crystal  symmetry  case  theory  remark  result  measured
β-MoB  -  -  DFT (r2SCAN)  -  lattice constant a 3.146 Å; lattice constant b 8.496 Å; lattice parameter c 3.083 Å; density ρ 8.607 g cm⁻³; mean NN distance 2.081 Å; min. internuclear distance 1.845 Å  a = 3.142, b = 8.496, c = 3.072 Å (on the paper's own axes), density = 8.5 g/cm³ (β, orthorhombic)
Ru3Ir  P3m1  -  DFT (r2SCAN)  -  lattice constant a 2.716 Å; lattice parameter c 25.80 Å  -
Fe7Ni2  P-3m1  Ag substituting for Ni, 1 in 8  DFT (PBEsol)  -  lattice constant a 4.003 Å; lattice parameter c 7.327 Å; average distance from the impurity site to the 8 nearest atoms 2.527 Å; ΔV/V (per-atom volumes) 1.631 %  -
CsCl-type NiMn  -  substitutional Pt on the Mn site (Pt_Mn), 1/16 substitution  DFT (r2SCAN)  -  lattice constant a 2.918 Å; average distance from the impurity site to the 8 nearest atoms 2.603 Å; ΔV/V (per-atom volumes) -0.159 %  -
Cd4STe3  R3m  -  DFT (r2SCAN)  -  lattice constant a 4.518 Å; lattice parameter c 44.30 Å  -
NbSn2S6  C2/m  -  r2SCAN+D3(BJ)  -  lattice constant a 13.28 Å; lattice constant b 3.554 Å; lattice parameter c 8.713 Å  -
Co3Ni4Al7  P4mm  substitutional Fe on the Al site (Fe_Al) (site 1 of 7), Fe doping level: 7.14%  DFT (r2SCAN)  -  lattice constant a 2.868 Å; lattice parameter c 19.66 Å  -
TaNb6Co6  R-3m  -  DFT (PBEsol)  -  lattice constant a 4.921 Å; lattice parameter c 25.76 Å; density ρ 10.07 g cm⁻³; mean NN distance 2.516 Å; min. internuclear distance 2.401 Å  -
AmSb  R-3m  La substituting for Am, 1 in 14  DFT (PBEsol)  -  lattice constant a 4.389 Å; lattice parameter c 10.91 Å; average distance from the impurity site to the 6 nearest atoms 3.189 Å; ΔV/V (per-atom volumes) 0.795 %  -
Ge8S3SeTe4  Cm  Sb substituting for Ge (site 6 of 8), 12.5% Sb  DFT (PBEsol)  -  lattice constant a 17.68 Å; lattice constant b 4.015 Å; lattice parameter c 12.85 Å; average distance from the impurity site to the 3 nearest atoms 2.719 Å; ΔV/V (per-atom volumes) -0.004 %  -
CdIn2O4  I41/amd  substitutional Y on the Cd site (Y_Cd), 1/4 substitution  DFT (r2SCAN)  -  lattice constant a 6.538 Å; lattice parameter c 9.260 Å; average distance from the impurity site to the 4 nearest atoms 2.171 Å; ΔV/V (per-atom volumes) 1.644 %  -
InVO4-III  -  substitutional Ir on the In site (Ir_In), 1/6 substitution  hybrid DFT (HSE06)  -  lattice constant a 5.685 Å; lattice constant b 8.554 Å; lattice parameter c 6.594 Å; average distance from the impurity site to the 6 nearest atoms 2.032 Å; ΔV/V (per-atom volumes) -1.901 %  -
HfCrN  P4/nmm  Ni substituting for Cr, 1 in 8  DFT (r2SCAN)  doubtful: the cells may be in different spin or electronic states, so their differences needn't come from the stated change  lattice constant a 3.139 Å; lattice parameter c 7.441 Å; ΔV/V (per-atom volumes) 3.350 %  -
Pd5SnP  P4/mmm  Sb substituting for Sn, 1 in 4  DFT (r2SCAN)  -  lattice constant a 3.959 Å; lattice parameter c 6.984 Å; average distance from the impurity site to the 12 nearest atoms 2.856 Å; ΔV/V (per-atom volumes) 0.286 %  -
KAu2PSe4  I222  -  DFT (r2SCAN)  -  lattice constant a 6.449 Å; lattice constant b 8.282 Å; lattice parameter c 8.544 Å  -
Al6C3N2  R-3m  substitutional Si on the Al site (Si_Al) (next to 1 C and 3 N), 1/24 substitution  DFT (r2SCAN)  -  lattice constant a 3.252 Å; lattice parameter c 40.03 Å; average distance from the impurity site to the 4 nearest atoms 1.859 Å; ΔV/V (per-atom volumes) -0.836 %  -